According to HSE06, a random alloy of ZnSe$_{0.636}$S$_{0.364}$ (F$\bar{4}$3m, no. 216) has a calculated band gap of 2.69 eV. According to r2SCAN, NdMnGeH (P4/nmm, no. 129) (remark: 4f levels left out) has a calculated band gap of 0.00 eV. According to HSE06, a random alloy of ZrO$_{1.875}$S$_{0.125}$ (P2$_{1}$/c, no. 14) has a calculated band gap of 3.46 eV. According to HSE06, a random alloy of In$_{0.25}$Ga$_{0.75}$Se (P6$_{3}$/mmc, no. 194) has a calculated band gap of 1.66 eV. At the HSE06 level, a random alloy of CuAlTeSe (I$\bar{4}$2d, no. 122) shows a calculated band gap of 2.06 eV. According to r2SCAN, cadmium germanium diphosphide chalcopyrite has a calculated band gap of 1.25 eV. Experiment gives it a band gap of 1.8 eV. According to r2SCAN+U, Sr$_{6}$YFe(BO$_{3}$)$_{6}$ (R$\bar{3}$, no. 148) has a calculated band gap of 2.71 eV. According to r2SCAN+rVV10, Sr$_{2}$TeAt$_{2}$ (P$\bar{3}$m1, no. 164) has a calculated band gap of 2.85 eV. According to HSE06, a random alloy of In$_{0.489}$Al$_{0.511}$As (F$\bar{4}$3m, no. 216) has a calculated band gap of 1.60 eV. At the r2SCAN level, EuCuGa$_{3}$ (I4mm, no. 107) shows a calculated band gap of 0.00 eV. According to HSE06, a random alloy of Hg$_{0.933}$Ge$_{0.067}$Te (F$\bar{4}$3m, no. 216) has a calculated band gap of 0.31 eV. According to HSE06, a random alloy of In4.5Ga2.5Te10 (R32) has a calculated band gap of 1.75 eV.